First-principles data

GGA-PBEsol gives RbKTiCl6 [F-43m] a lattice parameter a of 9.803 angstrom, a mass density of 2.716 g/cm^3, a mean nearest-neighbor separation of 2.587 angstrom, a minimum first-shell coordination distance d_min of Ti of 2.335 angstrom and a distance from Ti to its farthest first-shell neighbor of 2.335 angstrom.
GGA-PBEsol gives orthorhombic BaSrTi₂O₆ [Pmm2] ([100] axis strained uniaxially by +0.75%) a lattice parameter a of 3.962 angstrom, a lattice parameter b of 7.848 angstrom, a c of 3.967 angstrom, a mass density of 5.608 g/cm^3, a mean nearest-neighbor separation of 2.083 angstrom and a minimum first-shell coordination distance d_min of Ba of 2.772 angstrom.
LDA predicts that monoclinic ZrCl₄ [P2/c] has a CBM effective mass of 2.16 mₑ.
r2SCAN+rVV10 predicts that monoclinic Bi₂Sb₂Se₃Te₃ [Pm] (-1.5% biaxial (001) strain at constant perpendicular cell length) has a calculated min. direct gap of 0.301 eV.
Experimentally, LuTaO4 (P2/c) has a volume of 11.92 Å³/atom (diffraction). GGA-PBEsol predicts that tetragonal LuTaO₄ [P-4m2] has a cell volume per atom of 11 Å3/atom.
r2SCAN+D3(BJ)-ATM predicts that InAl2Sb3 [P1] (+4.5% uniaxial strain along [001], other dimensions held) has a CBM effective mass of 0.16 mₑ.
SevenNet-0 (machine-learned potential) gives CaYbMg4Bi4 [C2/m] a bulk modulus of 28 GPa.
HSE gives a nanosheet of C (both in-plane lattice constants changed by +1%) (remark: doubtful: it includes the strain energy of another functional's geometry) a strain energy E_s of 9.339 meV/atom.
Experiment gives MnAl (τ, P4/mmm) an ordered moment of 1.94 μB (for Mn). r²SCAN predicts that cubic MnAl [Pm-3m] has a density of electronic states g(E) within roughly 0.2 eV on either side of the Fermi level of 0.503 states/eV per atom, an average Fermi velocity of 5.535 10⁵ m/s, a spin polarization around the Fermi energy of -41.81 % and a maximum local spin moment of 3.336 Bohr magnetons.
GFN1-xTB (tight binding) predicts that rhombohedral ordered Ge₀.₃Si₀.₇ [R3m] (+0.8% biaxial strain parallel to (010)) has a reciprocal of the direction-averaged inverse hole effective mass of 0.215 mₑ, a strain energy E_s of 1.378 meV/atom and an average of the two in-plane principal stresses (tension taken as positive) of 1.235 GPa.
LAK predicts that body-centered tetragonal Sn [I4/mmm] (+2.4% biaxial (110) strain at constant perpendicular cell length) (remark: doubtful) has a strain energy E_s of 6.887 meV/atom.
GGA-PBEsol predicts that cubic NiS [Fm-3m] (+1% biaxial (001) strain at constant perpendicular cell length) has a mean nearest-neighbor separation of 2.328 angstrom, a minimum first-shell coordination distance d_min of Ni of 2.328 angstrom and a distance from Ni to its farthest first-shell neighbor of 2.351 angstrom.
GGA-PBE predicts that tetragonal CeB₂C₂ [P4/mbm] has a calculated energy gap of 0.0 eV.
When unstrained SrHfO3 (orthorhombic perovskite, Pnma) is measured, the density is 7.6 g/cm³. GGA-PBEsol gives tetragonal SrHfO₃ [I4/mcm] (-1.5% biaxial strain parallel to (001)) a lattice parameter a of 5.629 angstrom, a c of 8.335 angstrom, a mass density of 7.902 g/cm^3, a mean nearest-neighbor separation of 2.160 angstrom, a minimum first-shell coordination distance d_min of Sr of 2.562 angstrom and a distance from Sr to its farthest first-shell neighbor of 2.814 angstrom.
mBJ gives LuYO3 [P3m1] a calculated min. direct gap of 6.461 eV.
PBE+U predicts that cubic LuGdIn₂ [Fm-3m] (remark: doubtful) has a density of electronic states g(E) within roughly 0.2 eV on either side of the Fermi level of 0.577 states/eV per atom and a spin polarization around the Fermi energy of -5.95 %.